Computed values

Formula & Space group & System & Method & Remark & Result & observed \\
\hline
Re2MoO9 & P4/mmm & (100)-plane biaxial strain: -2% & MACE-MPA-0 (machine-learned potential) & - & elastic strain energy 21.52 meV per atom; average of the two in-plane principal stresses (tension taken as positive) -13.23 GPa & - \\
Al3CuNiRu & Amm2 & - & PET-OMat-S (machine-learned potential) & - & formation energy -0.55 eV atom⁻¹ & - \\
InNa3 & I4/mmm & at 6 GPa & GGA-PBEsol & - & density of states within about 0.2 eV of the Fermi energy 0.471 states/eV per atom; ⟨vF⟩ 6.390 10⁵ m/s & - \\
In4Al2P3Sb3 & P3m1 & - & GGA-PBEsol & - & formation energy -0.13 eV atom⁻¹ & - \\
NbTi2N3 & P-3m1 & - & PET-OMat-S (machine-learned potential) & without LO-TO splitting & top zone-centre optical mode 567 cm-1 & - \\
La2FeTiS6 & Fm-3m & - & MACE-MPA-0 (machine-learned potential) & - & mean atomic volume 20.4 Å^3/atom & - \\
FeSb2 & Pnnm & - & GGA-PBE & - & crystal density 8.036 g cm⁻³; avg. NN distance rNN 2.575 Å; unit cell dimension a 5.756 Å; b lattice parameter 6.504 Å; c 3.304 Å; ⟨d⟩ from the Sb site to its 4 NNs 2.671 Å & density = 8.27 g/cm³ (marcasite, from X-ray cell), a = 5.828, b = 6.533, c = 3.196 Å (300 K, synchrotron powder diffraction, on the paper's own axes) \\
NbNaO2 & R-3m & - & PW91 & - & formation energy -2.16 eV atom⁻¹ & - \\
AlGaO3 & Cm & uniaxial [100] strain of +1.5% & GGA-PBE & - & conduction-band effective mass 0.31 m₀ & - \\
Ga2Zn3Au3 & Amm2 & - & GGA-PBEsol & - & formation energy -0.13 eV atom⁻¹ & - \\
ZrCe2S6 & P-3m1 & - & SevenNet-0 (machine-learned potential) & - & formation energy -1.64 eV atom⁻¹ & - \\
Ta2HfSi3C6 & P3m1 & - & r2SCAN+D3(BJ)+SOC & - & density of states within about 0.4 eV of the Fermi energy 0.167 states/eV per atom & - \\
AlB5P6 & P-62m & at 2 GPa & GFN1-xTB (tight binding) & - & mean atomic volume 16.1 Å^3/atom & - \\
CoTiTe4 & P2/m & - & SCAN & - & density of states within about 0.2 eV of the Fermi energy 0.380 states/eV per atom & - \\
GeHfO4 & Cmmm & - & GGA-PBE & - & directionally averaged hole effective mass (harmonic mean) 1.753 m₀ & - \\
Cd6S5Se & P3m1 & - & GGA-PBE & - & formation energy -0.67 eV atom⁻¹ & - \\
CuCd2GaS4 & I-42m & -2.4% biaxial strain in the (100) plane & HSE & - & computed min. direct gap 1.821 eV & - \\
GeSb2Se2Te2 & - & two-dimensional structure, isotropic in-plane strain of +0.75% & TPSS & doubtful & electron affinity (EA) 5.33 eV & - \\
BiSrO2I & Cmcm & uniaxial [100] strain of -1% & r²SCAN & - & directionally averaged hole effective mass (harmonic mean) 1.577 m₀ & - \\
InAl2Sc3N6 & C2/m & (001)-plane biaxial strain: +1.5% & GGA-PBEsol & - & unit cell dimension a 9.964 Å; b lattice parameter 4.449 Å; c 6.185 Å; crystal density 4.975 g cm⁻³; avg. NN distance rNN 2.109 Å; minimum distance from N to its nearest neighbors 2.017 Å & - \\
ordered Ga0.5Al0.5Sb0.25As0.75 & Fmm2 & +1.8% [001]/[010] shear strain & WC & - & directionally averaged hole effective mass (harmonic mean) 0.141 m₀ & - \\
wurtzite AlAs & - & - & r2SCAN+rVV10 & - & mean atomic volume 22.7 Å^3/atom & AlAs (F-43m): volume = 22.67 Å³/atom (diffraction) \\
Al7Au3La & R-3c & - & GGA-PBE & - & density of states within about 0.4 eV of the Fermi energy 0.208 states/eV per atom & - \\
Ga3N2As & Imm2 & - & PET-MAD-S 1.6 (machine-learned potential) & - & bulk modulus K 128 GPa & - \\
ordered W0.5Mo0.5SSe & P-6m2 & (0001)-plane biaxial strain: +3% & GFN1-xTB (tight binding) & - & elastic strain energy 18.82 meV per atom; average of the two in-plane principal stresses (tension taken as positive) 5.252 GPa & - \\
WTi & Pm-3m & (001)-plane biaxial strain: -0.5% & EAM (force field) & - & elastic strain energy 0.796 meV per atom; average of the two in-plane principal stresses (tension taken as positive) -1.537 GPa & - \\
Mg3SbBi & P3m1 & - & r²SCAN & without LO-TO splitting & top zone-centre optical mode 246 cm-1 & - \\
monoclinic CsH2PO4 & P21/m & +2.25% [001]/[010] shear strain & GGA-PBEsol & - & elastic strain energy 0.200 meV per atom; shear stress 0.196 GPa & - \\
VHf2N3 & P2/m & (001)-plane biaxial strain: -2.4% & MACE-MPA-0 (machine-learned potential) & - & elastic strain energy 15.98 meV per atom; average of the two in-plane principal stresses (tension taken as positive) -9.882 GPa & - \\
CSi3 & R3m & - & GFN1-xTB (tight binding) & - & mean atomic volume 16.2 Å^3/atom & - \\
NbPbBa2O6 & P4/mmm & - & r2SCAN+rVV10 & doubtful: it includes the strain energy of another functional's geometry & formation energy -2.68 eV atom⁻¹ & - \\
karrooite (Ti2MgO5) & Cmcm & (001)-plane biaxial strain: +1% & GGA-PBE & - & unit cell dimension a 3.792 Å; b lattice parameter 9.912 Å; c 10.04 Å; crystal density 3.521 g cm⁻³; avg. NN distance rNN 1.911 Å; minimum distance from O to its nearest neighbors 1.824 Å & Ti2MgO5 (Cmcm): a = 3.745, b = 9.749, c = 9.991 Å (powder XRD, on the paper's own axes); unstrained Ti2MgO5 (Cmcm): density = 3.66 g/cm³ \\